compound	symmetry	case	method	remark	result	observed
BaY2O2	I4/mmm	-	hybrid DFT (HSE06)	without LO-TO splitting	maximum zone-center phonon frequency (no LO-TO splitting) 496 cm-1	-
ZrTa2AlC2	#186	-	DFT (r2SCAN)	-	phonon resistivity ρph perpendicular to c at T = 300 K 24.60 μΩ·cm; ρc (phonon-limited, 300 K) 51.80 μΩ·cm; λep 0.333; mean free path of electrons at 300 K 7.327 nm	-
titanium disulfide (TiS2)	#136	-	DFT (r2SCAN)	doubtful	lowest zone-center optical phonon frequency (negative if imaginary) 51.73 cm-1	-
InGa3P4	P3m1	-2.4% biaxial strain in the (10-10) plane	DFT (LDA)	-	strain energy per atom 14.05 meV atom⁻¹; half-trace of the in-plane stress tensor (compression negative) -4.457 GPa	-
MnNi5	Cmmm	+2.25% shear strain between [100] and [010]	DFT (PBEsol)	-	net spin moment 0.99 μB per atom	-
Y2C3N6	#12	ε_biax = -1.2% in the (001) plane	DFT (r2SCAN)	-	strain energy per atom 2.036 meV atom⁻¹; half-trace of the in-plane stress tensor (compression negative) -2.174 GPa	-
lanthanum zinc titanate (La2ZnTiO6)	#148	-	SevenNet-0 (machine-learned potential)	-	mean atomic volume 12.6 Å³ per atom	La2ZnTiO6 (P21/c): volume 12.33 Å³/atom (diffraction)
MgYZn2Pb	I-4m2	-	vdW-DF-C09	without LO-TO splitting	maximum zone-center phonon frequency (no LO-TO splitting) 295 cm-1	-